Simulation summary

At the DFT-r2SCAN level, Tb$_2$PtZn intermetallic [P2$_1$/m, No. 11] shows a shear modulus of 24 GPa and a modulus of elasticity of 65 GPa. At the DFT-r2SCAN level, a neutral O vacancy (V$_{\mathrm{O}}$) in manganese tantalum oxide (MnTaO$_4$) [P$\bar{1}$, No. 2] (O-rich chemical potentials) shows a formation energy E$_f$ of 3.93 eV. At the r2SCAN+rVV10 level, scandium indium telluride (Sc$_{10}$In$_3$Te$_3$) [P$\bar{6}$2m, No. 189] shows a calculated electronic band gap of 0.00 eV. According to r2SCAN+rVV10, Y6In2O [Fm-3m] has a bulk elastic modulus of 66 GPa. According to PBE0, strontium calcium palladium oxide (Sr$_{24}$Ca$_7$PdO$_{32}$) [R3m, No. 160] has a theoretical density of 4.77 g/cc and an energy relative to competing phases of 62 meV atom⁻¹. At the DFT-r2SCAN level, interstitial Li in La2AgIn8 [P4/mmm] shows a binding energy of a single interstitial Li atom of 0.53 eV, a single-Li insertion potential of 0.53 V, a ΔV on adding one Li atom of 13.9 Å3 and a Δμ$_{tot}$ of the cell upon incorporation of a single Li atom of 0.00 μ_B. At the DFT-r2SCAN level, Pd$_5$Pt$_5$In$_2$ intermetallic [C2/m, No. 12] shows a theoretical density of 15.30 g/cc, an energy relative to competing phases of 21 meV atom⁻¹, a cohesive energy E$_c$ of 4.80 eV atom⁻¹ and a N(E$_F$) of 0.84 per eV per atom. At the r2SCAN+rVV10, against HSE06's band edges level, Pd on As's site in anorpiment (As2S3) [P-1] shows a depth of the donor charge transition level from the CBM of 1.87 eV, an acceptor transition level relative to the valence band maximum of 0.77 eV, a depth ΔE of the deepest defect level from the closer of E$_c$ and E$_v$ of 0.77 eV, a photon energy ħω_max at the maximum of the defect emission band of 1.39 eV and a classical barrier for nonradiative carrier capture of 1.44 eV. At the PBEsol ΔSCF, scaled to measurement level, Gd(OH)$_2$Cl [P2$_1$/m, No. 11] shows a predicted lowest Ce³⁺ 4f → 5d excitation energy of 3.93 eV. At the r2SCAN+rVV10 level, Ag5CdCl8 [I-4] shows a net magnetization of 0.00 μB per atom. At the r2SCAN+DMFT at 600 K with a fixed double counting, paramagnetic level, tau-Ti$_2$Co$_{21}$B$_6$ (double counting: fixed, kelvin: 600) shows a gap in the paramagnetic DMFT spectral function of 0.0 eV. At the DFT-r2SCAN level, gallium titanium tantalum oxide (GaTiTaO$_6$) [P4$_2$nm, No. 102] shows a high-frequency dielectric constant ε$_∞$ (r2SCAN) of 5.45.